Computed values

PBEsol gives Cs2Pd3Se4 [Fmmm] an atomic volume of 28.3 Å³/atom.
HISS gives Ag2AlAsS4 [P1] an atomic volume of 22.2 Å³/atom.
HSE06 predicts that Ga2AlAsSeS2 [Cm] has an atomic volume of 23.2 Å³/atom.
PET-OMat-S (machine-learned potential) predicts that the silver rhodium sulfide AgRhS2 [R-3m] has an atomic volume of 19.7 Å³/atom.
r2SCAN gives RbKO2 [C2/c] an atomic volume of 20.5 Å³/atom.
r2SCAN predicts that Y2S2Se [Immm] has an atomic volume of 27.7 Å³/atom.
PBEsol gives Be2Cd3STe4 [Imm2] (pressure: 6 GPa) an atomic volume of 24.1 Å³/atom.
HSE06 predicts that the potassium copper telluride KCuTe [Cmcm] (remark: doubtful: the cell isn't fully relaxed) has an atomic volume of 43.7 Å³/atom. Measurements on KCuTe (P63/mmc) find a volume of 28.57 Å³/atom (diffraction).
HISS predicts that Al5As4Bi3In2 [R3m] (uniaxially strained by -1.6% along [1-100]) has an atomic volume of 27.5 Å³/atom.
BEEF-vdW predicts that the scandium silver telluride ScAgTe2 [P-4m2] (remark: doubtful: it relaxed to a cell whose proportions differ from the given one's by over 8%) has an atomic volume of 35.2 Å³/atom.
HSE06 gives the cadmium mercury zinc selenide Cd2HgZnSe4 [Cm] ((001) biaxial strain, ε = +0.8%) an atomic volume of 27.7 Å³/atom.
SevenNet-l3i5 (machine-learned potential) gives the lanthanum zirconium cobalt silicide LaZrCo2Si2 [P-3m1] ((0001) biaxial strain, ε = -3%) an atomic volume of 17.1 Å³/atom.
PBEsol+D3 gives MgZnO2 [P4/mmm] (at 10 GPa) an atomic volume of 8.9 Å³/atom.
vdW-DF3-opt1 gives WPd4 [I4/m] an atomic volume of 14.7 Å³/atom.
PET-OMat-S (machine-learned potential) gives MoRu2Co intermetallic [P4/mmm] an atomic volume of 13.4 Å³/atom.
r²SCAN+rVV10 gives the iron boride FeB [Cmcm] an atomic volume of 8.0 Å³/atom. Experiment gives FeB (Pnma) a volume of 8.23 Å³/atom (300 K, diffraction).